Calculated properties

Q: What does r²SCAN+U give for BaMoO3 (C2221) (remark: without LO-TO splitting)?
A: The highest zone-center phonon is 710 cm⁻¹.

Q: What does r²SCAN+rVV10 give for NaMgSb (P4/nmm) (remark: without LO-TO splitting)?
A: The highest zone-center phonon is 285 cm⁻¹.

Q: What does r2SCAN meta-GGA give for LiInMo2O8 (C2/c) (remark: without LO-TO splitting)?
A: The highest zone-center phonon is 988 cm⁻¹.

Q: What does r2SCAN meta-GGA give for AgCuS (Pnma) (remark: without LO-TO splitting)?
A: The highest zone-center phonon is 343 cm⁻¹.

Q: What does r²SCAN+rVV10 give for ScTaS4 (P2/m) (remark: has imaginary modes; without LO-TO splitting)?
A: The highest zone-center phonon is 366 cm⁻¹.

Task: estimate the r²SCAN+U result for Co5RhO8 (R-3m) (remark: without LO-TO splitting).
Answer: highest zone-center phonon 676 cm⁻¹

Experiment gives HgSe (F-43m) a highest zone-centre phonon of 133 cm⁻¹ (90 K, Raman scattering).
Task: estimate the r²SCAN+rVV10 result for HgSe (Pnma) (remark: without LO-TO splitting).
Answer: highest zone-center phonon 197 cm⁻¹

Task: estimate the r2SCAN meta-GGA result for LiHSeO3 (P212121) (remark: without LO-TO splitting).
Answer: highest zone-center phonon 2937 cm⁻¹